[r2SCAN+rVV10] BaFe2As2 [I4/mmm]: density = 6.27 g cm⁻³, decomposition energy ΔE_d (compound minus competing phases) = -83 meV per atom, E_coh per atom = 4.33 eV/atom, density of states at the Fermi energy = 0.10 per eV per atom
[HSEsol] barium titanium trisulfide [P6_3mc]: formation energy from the elements = -1.9 eV/atom
[r2SCAN] Ru2ZrAl [Fm-3m]: magnetization M = 0.0 μ_B/atom
[RPBE] ordered K0.2Li0.8Br [P2_1], compare: mixture: V_RPBE = 31.23 Å³ per atom, formation energy computed using the RPBE functional = -1.583 eV/atom
[r2SCAN] NaYB8 [Cmmm]: magnetization M = 0.0 μ_B/atom
[rev-vdW-DF2] MgH2F4 [P2_1/c]: E_exf = 11.3 meV Å⁻²
[r2SCAN+rVV10] K3SeS2 [P-62m]: static dielectric constant = 5
[r2SCAN+U] NaCuNiF6 [P2_1]: formation energy from the elements = -2.2 eV/atom
[r2SCAN] Zn4B6O13 [I-43m]: formation energy from the elements = -2.3 eV/atom
[r2SCAN] L12 ScPd3 [Pm-3m]: mean atomic volume = 16 Å³ per atom [experimental value: volume = 15.63 Å³/atom (diffraction)]
[r2SCAN] Fe3Cl8 [C2]: magnetization M = 0.5 μ_B/atom
[r2SCAN] La2MoO6 [Ccce]: calculated direct band gap = 3.15 eV [experimental value: La2MoO6 (I-42m): band gap = 3.65 eV (powder, absorption edge from reflection spectrum)]
[PBE] Cs3VCO8 [Cm]: magnetization M = 0.0 μ_B/atom
[r2SCAN+rVV10] Cs2Tl4Se3 [C2/m]: G = 7 GPa, E-modulus = 18 GPa
[r2SCAN] BaSr2O2(O2) [Immm]: formation energy from the elements = -2.5 eV/atom
[r2SCAN] NaFeOSe [Pna2_1]: mean atomic volume = 19 Å³ per atom
[r2SCAN+rVV10] Na3LaI3Br3 [Cm]: magnetization M = 0.0 μ_B/atom
[HSE06] CaIn2S4 [P-3m1]: magnetization M = 0.0 μ_B/atom
[r2SCAN] BaPbF4 [P4/mmm]: density = 6.29 g cm⁻³, decomposition energy ΔE_d (compound minus competing phases) = 7 meV per atom, E_coh per atom = 4.76 eV/atom
[PBE] Li5Ti4Ni5Al6 [I-4m2]: formation energy from the elements = -0.5 eV/atom
[r2SCAN+U] NiGaVO5 [C2/c]: site magnetic moment (max.) = 1.68 Bohr magnetons, saturation magnetisation μ_0M_s = 0.00 T, energy gain of the FM state over the most stable alternative spin configuration = -5.6 meV per magnetic atom
[PBEsol+DMFT at 600 K, paramagnetic] NaLiFe2O4 [Imma], double counting: following, kelvin: 600: paramagnetic DMFT band gap = 3.9 eV, maximum persistent local moment μ_loc (one Cartesian component, paramagnetic DMFT) = 4.7 Bohr magnetons, largest DMFT instantaneous local moment m_inst along the spin quantisation axis = 4.76 Bohr magnetons
[PBE] Eu5Au11In4 [I4]: mean atomic volume = 23 Å³ per atom
[r2SCAN+rVV10] RbNbCl3 [P6_3/mmc]: magnetization M = 0.0 μ_B/atom